DFT results

We ran EAM (force field) on tetragonal Cu2MoTi (P4mm) (remark: doubtful: it relaxed to a cell whose proportions differ from the given one's by over 8%) and found that its compression modulus is 127 GPa.
We ran DFT-PBEsol on B2 MgTl (Pm-3m) and found that its compression modulus is 40 GPa.
When rock salt ZrC (at 1.5 GPa) is calculated with DFT-PBEsol, the compression modulus is 243 GPa. When ZrC (Fm-3m) at ambient pressure is measured, the bulk modulus is 206 GPa (298 K).
When bcc Tl is calculated with DFT (LDA), the compression modulus is 44 GPa. In experiments on Tl (P63/mmc), the bulk modulus is 35.9 GPa (300 K).
We ran DFT-PBEsol on L12 Ir3Ta (Pm-3m) and found that its compression modulus is 357 GPa.
We ran PET-OMat-S (machine-learned potential) on YSi2 (P6/mmm) and found that its compression modulus is 78 GPa.
When hexagonal diamond Si (under biaxial strain of -3% in the (10-10) plane) is calculated with DFT-PBEsol, the compression modulus is 110 GPa. Experimentally, unstrained Si (Fd-3m) has a bulk modulus of 97.8 GPa.
When TiCuAl2 (P3m1) is calculated with DFT-PBEsol, the compression modulus is 106 GPa.
When tetragonal Al3PAs2 (I-4m2) is calculated with PET-OMAD-S (machine-learned potential), the compression modulus is 72 GPa.
When tetragonal InScYN3 (I4mm) is calculated with PET-MAD-S 1.6 (machine-learned potential), the compression modulus is 176 GPa.
We ran PET-OMAD-S (machine-learned potential) on cubic Al2RhLi (Fm-3m) and found that its compression modulus is 116 GPa.
We ran DFT-PBEsol on L10 AuPd and found that its compression modulus is 191 GPa.
We ran DFT-PBEsol on zinc blende ZnS (F-43m) (under biaxial strain of -0.8% in the (001) plane) and found that its compression modulus is 82 GPa. Experimentally, unstrained ZnS (zincblende, F-43m) has a bulk modulus of 77 GPa.
When Ga4As3Sb (P3m1) is calculated with DFT-PBEsol, the compression modulus is 63 GPa.
When tetragonal MoSiC2 (P-4m2) is calculated with DFT-PBEsol, the compression modulus is 216 GPa.
We ran PET-OMAD-S (machine-learned potential) on cubic Ga4P3N (P-43m) and found that its compression modulus is 95 GPa.
When Pd2CuIn (P-6m2) is calculated with DFT-PBEsol, the compression modulus is 138 GPa.
We ran MACE-MPA-0 (machine-learned potential) on trigonal NbAlCO (P3m1) and found that its compression modulus is 158 GPa.
When tetragonal WSrO4 is calculated with DFT-PBEsol, the compression modulus is 72 GPa. When WSrO4 (I41/a) is measured, the bulk modulus is 63 GPa (scheelite, powder, ADXRD in diamond-anvil cell).
When cubic NaI (Fm-3m) is calculated with DFT-PBE, the compression modulus is 15 GPa. Measurements on it find a bulk modulus of 16.1 GPa (295 K, average of room-temperature measurements in Landolt-Börnstein).
We ran PET-OMAD-S (machine-learned potential) on Li2PdGa (F-43m) and found that its compression modulus is 73 GPa.
When cubic Y3LaAs4 (Pm-3m) is calculated with DFT-PBEsol, the compression modulus is 79 GPa.
When tetragonal Cu2AlTi (P4mm) is calculated with MACE-MPA-0 (machine-learned potential), the compression modulus is 127 GPa.
We ran PET-OMAD-S (machine-learned potential) on zinc blende AlAs and found that its compression modulus is 67 GPa. As measured, it has a bulk modulus of 77 GPa (zincblende).
We ran DFT-r2SCAN on RuPtAgAl (F-43m) and found that its compression modulus is 200 GPa.
We ran DFT-PBEsol on rock-salt ScSe (Fm-3m) and found that its compression modulus is 92 GPa.
When trigonal TaNbN2 (P-3m1) is calculated with DFT-PBEsol, the compression modulus is 340 GPa.
When bcc Ta is calculated with PET-OMat-S (machine-learned potential), the compression modulus is 187 GPa. Measurements on it find a bulk modulus of 196.3 GPa (bcc, polycrystal, 298 K).
We ran DFT-PBEsol on orthorhombic RuSe2 (Pnnm) and found that its compression modulus is 150 GPa.
We ran PET-OMat-S (machine-learned potential) on tetragonal TiMoHf2N4 (I4/mmm) and found that its compression modulus is 272 GPa.
When tetragonal SrBaTe2 (P4/mmm) is calculated with PET-OMAD-S (machine-learned potential), the compression modulus is 32 GPa.
We ran DFT-r2SCAN on hexagonal Co6WTa (P-6m2) and found that its compression modulus is 293 GPa.